optB88-vdW run on HfMoS₄ [No. 8] finished: volume = 19.9 Å³ per atom
SevenNet-0 (machine-learned potential) run on Ba₂Ag₂PSb [No. 187], constrained to the Ba₂Ag₂PAs lattice finished: shear modulus (Hill average) = 20.65 GPa, Young's modulus (Hill average) = 56.00 GPa, elastic constant C11 = 108.6 GPa, elastic constant C12 = 70.55 GPa, elastic constant C13 = 43.95 GPa, elastic constant C33 = 74.05 GPa
PBEsol run on AlVSe₄ [No. 82], (001) biaxial strain, ε = -2.4% finished: calculated band gap = 0.24 eV
r2SCAN run on Co₂BO₃F [No. 62] finished: largest spin moment on one atom = 2.730 μB
SevenNet-0 (machine-learned potential) run on Sr₃Hf₂PbO₉ [No. 164] (remark: without LO-TO splitting) finished: highest zone-center phonon frequency = 812 cm⁻¹
PBE run on LiNb₂AgO₆ [No. 155], ε_[0001] = -1%, uniaxial finished: energy relative to the unstrained cell = 0.606 meV/atom, uniaxial stress, positive in tension = -1.632 GPa
optB88-vdW run on YAgF₄ [No. 166] finished: calculated band gap = 2.38 eV
r2SCAN run on TaNbN2 [Imm2] finished: formation energy = -1.37 eV per atom
CHGNet 0.3.0 (machine-learned potential) run on NiWO4 [P2/c], +2.4% uniaxial strain along [100], other dimensions held finished: energy relative to the unstrained cell = 3.207 meV/atom, uniaxial stress, positive in tension = 3.629 GPa
rigid-ion Morse (force field) run on GeSiO₄ [No. 65], constrained to the SnSiO₄ lattice finished: lowest optical phonon at the zone centre (negative if imaginary) = -229.2 cm⁻¹
PBEsol run on hedenbergite (CaFeSi₂O₆), under uniaxial strain of -2.25% in the [001] direction, other dimensions fixed finished: net magnetic moment = 0.40 μB per atom
LDA run on WMoSe₄ [No. 187] finished: formation energy = -0.67 eV per atom
HSE06@PBE run on La₂CdS₄ [No. 227], external pressure of 1.5 GPa finished: calculated smallest direct gap = 1.942 eV [lab value: La2CdS4 (Th3P4 type, I-43d) at ambient pressure: optical gap 2.6 eV (approximate, optical absorption)]
PBEsol run on hcp Zn [P63/mmc], +0.75% biaxial strain in the (11-20) plane finished: volume = 14.2 Å³ per atom [lab value: unstrained Zn (P63/mmc): volume 15.21 Å³/atom (diffraction)]
PET-MAD-S 1.6 (machine-learned potential) run on 21R-SiC [No. 160], (0001) biaxial strain, ε = -0.8% finished: energy relative to the unstrained cell = 2.276 meV/atom, mean in-plane stress, positive in tension = -4.498 GPa
SevenNet-l3i5 (machine-learned potential) run on Cu2AlGaO4 [P-31m] finished: formation energy = -1.70 eV per atom